Simulation summary

Sn3BN5 in P2/m by DFT-r2SCAN => average volume per atom 11.5 A^3/atom
BiGa$_{2}$O$_{5}$ (bismuth gallium oxide) in #7 by r2SCAN+rVV10 => average volume per atom 11.2 A^3/atom
NiHf$_{2}$GeTe$_{5}$ in #63 by r2SCAN+rVV10 => average volume per atom 27.1 A^3/atom
ZrTa$_{2}$O$_{7}$ (zirconium tantalum oxide) in #2 by r2SCAN+rVV10 => average volume per atom 12.2 A^3/atom
Cu$_{2}$FeF$_{6}$ (copper iron fluoride) in #4 by r2SCAN+U => average volume per atom 11.7 A^3/atom
TiMo$_{2}$Be$_{2}$C$_{4}$ (titanium molybdenum beryllium carbide) in #166 by DFT-r2SCAN => average volume per atom 9.0 A^3/atom
Ca-Y-Fe-Sn compound Ca$_{3}$YFe$_{4}$Sn$_{12}$ in #223 by DFT-r2SCAN => average volume per atom 22.8 A^3/atom
HgNiSe$_{2}$ (mercury nickel selenide) in #140 by r2SCAN+rVV10 => average volume per atom 21.7 A^3/atom
TaW2Ge in C2/m by DFT-r2SCAN => average volume per atom 16.3 A^3/atom
Cr$_{5}$Al$_{2}$Si (chromium aluminum silicide) in #140 by DFT-r2SCAN => average volume per atom 14.0 A^3/atom
AgTiNbO$_{5}$ (silver titanium niobium oxide) in #139 by DFT-r2SCAN => average volume per atom 14.2 A^3/atom
ThSi (thorium monosilicide) in #225 by r2SCAN+rVV10 => average volume per atom 27.5 A^3/atom; vs experimental value: ThSi (Pnma): volume 24.08 Å³/atom (diffraction)
Sr-Y-Pd-Bi compound SrYPd$_{2}$Bi$_{3}$ in #63 by DFT-r2SCAN => average volume per atom 28.1 A^3/atom
RbScCl$_{3}$ (rubidium scandium chloride) in #194 by HSEsol => average volume per atom 26.4 A^3/atom
CuScO$_{3}$ (copper scandium oxide) in #161 by DFT-r2SCAN => average volume per atom 10.4 A^3/atom
WN$_{2}$ (tungsten dinitride) in #194 by DFT-r2SCAN => average volume per atom 12.0 A^3/atom; vs experimental value: WN2 (R-3m): volume 13.18 Å³/atom (diffraction)
DyNiGe$_{3}$ (dysprosium nickel germanide) in #65 by DFT-r2SCAN => average volume per atom 17.8 A^3/atom
Cu4O in C2/m by DFT-r2SCAN => average volume per atom 11.2 A^3/atom
CrCoIrPdPtZn$_{3}$ in #129 by DFT-r2SCAN => average volume per atom 13.5 A^3/atom
Sr$_{4}$Mo$_{4}$O$_{11}$ (strontium molybdenum oxide) in #12 by DFT-r2SCAN => average volume per atom 13.1 A^3/atom
HgBH3Te in I-4 by r2SCAN+rVV10 => average volume per atom 17.2 A^3/atom
Ti$_{5}$Si$_{2}$C$_{3}$ MAX phase by DFT-r2SCAN => average volume per atom 12.3 A^3/atom
AuAlSi$_{2}$ (gold aluminum silicide) in #11 by DFT-r2SCAN => average volume per atom 19.1 A^3/atom
SbSe2 in C2/m by r2SCAN+rVV10 => average volume per atom 27.8 A^3/atom
Ga3Se4 in P2 by r2SCAN+rVV10 => average volume per atom 25.4 A^3/atom
CrSi$_{3}$ (chromium silicide) in #11 by DFT-r2SCAN => average volume per atom 14.0 A^3/atom
Hf$_{2}$NbO$_{6}$ (hafnium niobium oxide) in #14 by DFT-r2SCAN => average volume per atom 11.6 A^3/atom
SnMoN$_{2}$ (tin molybdenum nitride) in #187 by r2SCAN+rVV10 => average volume per atom 12.0 A^3/atom
calciborite (CaB2O4) in Pccn by DFT-r2SCAN => average volume per atom 10.3 A^3/atom; vs experimental value: volume 10.35 Å³/atom (diffraction)
Li$_{3}$La$_{8}$Mn$_{2}$Sb$_{3}$O$_{24}$ in #2 by r2SCAN+U => average volume per atom 12.7 A^3/atom
ScNiAs (scandium nickel arsenide) in #189 by r2SCAN+rVV10 => average volume per atom 15.0 A^3/atom
CaCoCrWSe$_{6}$ in #1 by DFT-r2SCAN => average volume per atom 22.1 A^3/atom